Computed values

We ran GGA-PBEsol on Co1 Ni1 Ru2 (R-3m) and found that its electronic DOS in a window of about ±0.2 eV centered on the Fermi energy is 1.284 states/eV per atom, its avg. Fermi velocity vF is 3.491 10⁵ m/s, its spin polarization near the Fermi level is -4.29 %, its Drude ħω_p (rms average over x, y and z) is 7.183 eV, its intraband plasma frequency ωp (E ∥ ab) is 7.829 eV and its intraband plasma frequency ωp (E ∥ c) is 5.676 eV.
We ran TPSS on ZrHf2TiSe8 (C222) and found that its electronic DOS in a window of about ±0.4 eV centered on the Fermi energy is 0.196 states/eV per atom.
When zircon-type ZrSiO4 (+1.5% uniaxial strain along [001]) is calculated with GGA-PBE, the computed bandgap energy is 4.74 eV. In experiments on unstrained ZrSiO4 (body-centred tetragonal, I41/amd), the band gap is 6.5 eV (approximate experimental value).
We ran GGA-PBEsol on ordered In0.5Al0.5N (P3m1) (-1.5% uniaxial strain along [0001]) and found that its lowest zone-center optical phonon frequency (negative if imaginary) is 143.6 cm^-1.
We ran mBJ on Hf1 N1 O2 Y1 (Pmma) and found that its computed Eg (direct) is 1.979 eV.
When Cr8 Fe1 Mn3 O16 (Cm) is calculated with PBE+U, the average volume per atom is 11.3 Å^3/atom.
When vacancy-ordered double perovskite cesium hexaiodotellurate(IV) (+3.6% shear strain between [110] and [001]) is calculated with GGA-PBEsol, the computed bandgap energy is 1.12 eV. Experiment gives unstrained Cs2TeI6 (Fm-3m) an optical gap of 1.52 eV (optical).
When Al7 Cu2 Ru5 (P4/mmm) (+2.4% biaxial strain in the (001) plane) is calculated with PET-OMat-S (machine-learned potential), the E(ε) − E(0) is 14.00 meV/atom and the direction-averaged in-plane stress σip (positive for tension) is 6.862 GPa.
We ran PBE+D3(BJ) on B5 N6 Sc1 (R32) (remark: doubtful) and found that its orientationally averaged effective hole mass (harmonic average) is 2.711 m_0.
We ran GGA-PBE on ordered Ta1.5Nb0.5O5 (Pm) (+1.5% uniaxial strain along [001], other dimensions held) and found that its computed Eg (direct) is 2.617 eV.
When K1 Nb2 O6 Sc1 (P4/mmm) is calculated with GGA-PBE, the second-order elastic constant C33 is 401.1 GPa and the second-order elastic constant C44 is 14.22 GPa.
When a sheet of Sb2 Se1 Te2 is calculated with r²SCAN (remark: doubtful), the electron affinity is 4.15 eV.
We ran LDA on Bi1 O6 Sr2 Ti1 (P4/mmm) and found that its ΔHf is -2.69 eV per atom.
We ran rSCAN on InGaN2 (P63mc) (at 6 GPa) and found that its average electron effective mass is 0.11 m_0.
When manganese monotelluride (MnTe) (I-4m2) is calculated with HSE, the computed bandgap energy is 2.68 eV. In the lab, MnTe (NiAs type, P63/mmc) shows a band gap of 1.3 eV (bulk crystal).
When Cu1 H2 O4 Si1 (Pm) is calculated with GGA-PBEsol, the net magnetic moment μ is 0.12 μB per atom.